DFT results

PdHgTl2 [#136] by r²SCAN -> ΔEf -0.10 eV per atom
Rb11Ag3O5 [#166] by r2SCAN+rVV10 -> energy width ΔE of the transparent range above the lowest plasmon resonance 0.96 eV, width of the photon-energy interval showing hyperbolic behaviour 0.97 eV, C* 8, L* 39, a* (+ red, − green) 5, b* 6
Na3Au5S4 [#166] by Boltzmann equation in the hybrid HSE06 -> relative coherence contribution to the lattice thermal conductivity at 300 K (HSE06) 16 %, lattice thermal conductivity anisotropy ratio κ_max/κ_min at 300 K (BTE, HSE06) 2.50, lowest principal lattice thermal conductivity (LTC) at 300 K from an HSE06 phonon BTE calculation 0.76 W m⁻¹ K⁻¹, HSE06 average phonon linewidth-to-frequency ratio at 300 K 4.3 %, average lattice thermal conductivity at 300 K from the Boltzmann transport equation (HSE06) 1.14 W m⁻¹ K⁻¹
AlSbB2O6 [#15] by rev-vdW-DF2 -> ΔEf -2.32 eV per atom
Li2AgAu [#225] by GGA-PBEsol -> ΔEf -0.36 eV per atom
Cr2Rh4Ga2Al5 [#166] by r²SCAN -> computed energy gap 0.00 eV
Ti(SeO3)2 [#205] by r2SCAN+rVV10 -> average volume per atom 14.4 Å³/atom; vs measured: Ti(SeO3)2 (P21/c): volume 13.75 Å³/atom (diffraction)
BaPb [Cmcm] by linear response in r2SCAN -> electron-phonon mass enhancement parameter λ at the r2SCAN level 0.18